1. theta-tantalum nitride, -3.6% (10-10) biaxial strain: HSE03 average volume per atom 10 A^3/atom [expt.: unstrained TaN (P-6m2): volume 10.78 Å³/atom (diffraction)]
2. MgZnSnAl2 (I4mm, no. 107): DFT-LDA density of states N(E) averaged over approximately EF ± 0.2 eV 0.378 states/eV per atom
3. Ca4ZnTe5 (R-3m): DFT (PBEsol) hole eff. mass (directional harmonic avg.) 0.310 m0
4. C5H3At2N (Fmm2, no. 42): DD-PBE0 computed energy gap 4.2 eV
5. BiAs5Se6Te3 (P3m1, no. 156): r²SCAN+D3(BJ) E_f -0.1 eV/atom
6. Ni7Ag2 (P-62m): HSE06 hybrid DFT (remark: doubtful: the cell isn't fully relaxed) E_f 0.1 eV/atom
7. Rb2CdPb (Cmcm, no. 63): r2SCAN meta-GGA computed energy gap 0.3 eV
8. La3LuBiSb3 (Amm2, no. 38), +1.5% (001) biaxial strain: DFT (PBEsol) average volume per atom 33 A^3/atom
9. Na2HF (P4/mmm, no. 123): r2SCAN meta-GGA E_f -1.6 eV/atom
10. TiAlO3 (Pnma, no. 62), under uniaxial strain of +1.5% in the [010] direction: r2SCAN meta-GGA average volume per atom 9 A^3/atom
11. PdPt3Se8 (R-3, no. 148), +2.4% (0001) biaxial strain: r2SCAN meta-GGA density of states N(E) averaged over approximately EF ± 0.4 eV 0.632 states/eV per atom, E(ε) − E(0) 9.663 meV/atom, direction-averaged in-plane stress σip (positive for tension) 3.078 GPa
12. SnGe3O8 (C2/m): GLLB-SC hole eff. mass (directional harmonic avg.) 1.456 m0